r2SCAN+D3(BJ) run on Ba3Al5 [P63/mmc], neutral Ba vacancy (14-fold site), 32-atom cell finished: D(E) averaged from about 0.4 eV below to about 0.4 eV above EF = 0.470 states/eV per atom
PBEsol run on two-layer pseudowollastonite (CaSiO3) [C2/c], Zn substituting for Si (site 2 of 2), 1 in 6 finished: ΔE_sub = 8.68 eV
r2SCAN run on CaBi2O4 [Fdd2], (010) surface, 14.9 Å film finished: IP = 4.84 eV
r2SCAN run on CuInTe2 [I-42d], Ga substituting for In, 1 in 8 finished: theoretical max. energy gap near EF = 0.464 eV, theoretical HOMO-LUMO energy gap ΔEHL = 0.464 eV [expt.: undoped CuInTe2 (I-42d): band gap 0.95 eV]
PBEsol run on trigonal HfZrCTe [P-3m1], tantalum substituting for hafnium, substitution level 1/8 finished: D(E) averaged from about 0.4 eV below to about 0.4 eV above EF = 0.279 states/eV per atom
PBEsol run on rhombohedral Y8GeSe3S3 [R-3m], neutral vacancy on the sulfur sublattice, 30 atoms per supercell, pure elements as reference finished: formation enthalpy = 4.65 eV
SOGGA run on triclinic GaSn15Si12Ge20 [P1] finished: D(E) averaged from about 0.4 eV below to about 0.4 eV above EF = 0.117 states/eV per atom
r2SCAN+SOC run on orthorhombic SrPd2As2P2 [Immm] (remark: doubtful: the cell and its end members may not have kept one structure) finished: E_mix (ref. SrPd2P4 and SrPd2As4, both I4/mmm) = 27.54 meV atom⁻¹
r2SCAN run on rhombohedral Ca2PtAl3 [R-3m] finished: D(E) averaged from about 0.4 eV below to about 0.4 eV above EF = 0.418 states/eV per atom
WC run on tetragonal Rb2KMnF6 [I4/m], oxygen substituting for fluorine (4-fold site), substitution level 1/18 (remark: doubtful: it includes the strain energy of another functional's geometry) finished: ΔE_sub = 1.84 eV
r2SCAN+SOC run on orthorhombic InAlBP3 [Pmn21] finished: harmonic average of the effective mass of holes over crystal directions = 0.286 m0
PET-OMat-S (machine-learned potential) run on tetragonal Pt4Pd4Zn [I4/mmm] finished: E_f = -0.17 eV/atom
MACE-MPA-0 (machine-learned potential) run on SmH2 [Fm-3m] finished: E_f = -0.74 eV/atom [expt.: formation enthalpy -187.4 kJ/mol (single crystal, 298 K)]
HSEsol run on cubic Fr2ScInCl6 [Fm-3m], (110) slab, 11.6 Å thick finished: theoretical minimum direct band gap = 3.470 eV
HSE12s run on orthorhombic LiCaSb [Pnma], nickel substituting for lithium, substitution level 1/8 (remark: doubtful) finished: theoretical max. energy gap near EF = 0.838 eV, net magnetic moment of the simulation cell (spin only) = 1 μ_B
mBEEF run on rhombohedral Na2ScTlCl6 [R3], neutral interstitial chlorine, 40 atoms per supercell, pure elements as reference (remark: doubtful: it includes the strain energy of another functional's geometry) finished: formation enthalpy = 0.89 eV
PBEsol run on tetragonal MnCo5Zn2 [I4/mmm], (100) slab, 6.0 Å thick finished: average nearest-neighbor distance = 2.376 angstrom, vertical distance between the film's topmost and bottommost nuclei = 4.358 angstrom, minimum nearest-neighbour distance = 2.333 angstrom
r2SCAN run on tetragonal Ca4BiTe2Br [I4/mmm], (100) slab, 15.7 Å thick finished: surface energy per unit area = 0.36 J m-2
PBEsol run on monoclinic Y3Ir2Ga9 [C2/m], neutral interstitial oxygen, cell size N_atoms = 28 finished: D(E) averaged from about 0.4 eV below to about 0.4 eV above EF = 0.266 states/eV per atom
r2SCAN run on tetragonal YZr4Ru5 [P4/mmm], (110) slab, 9.2 Å thick finished: average nearest-neighbor distance = 2.721 angstrom, vertical distance between the film's topmost and bottommost nuclei = 7.504 angstrom, minimum nearest-neighbour distance = 2.620 angstrom
r2SCAN+D4 run on rhombohedral Ga8P5As3 [R3m], neutral vacancy on the phosphorus sublattice (site 5 of 5), cell size N_atoms = 48 finished: theoretical HOMO-LUMO energy gap ΔEHL = 0.000 eV
LDA run on monoclinic Sc6Ge2PTe3 [C2/m], (010) slab, 11.8 Å thick finished: WF = 4.19 eV
r2SCAN run on rhombohedral Mg4PdAg2 [R-3m], neutral antisite magnesium on the palladium sublattice, cell size N_atoms = 28 finished: D(E) averaged from about 0.4 eV below to about 0.4 eV above EF = 0.305 states/eV per atom
sX-LDA run on monoclinic Be2HgZn3S6 [C2], (100) slab, 5.6 Å thick finished: theoretical minimum direct band gap = 2.946 eV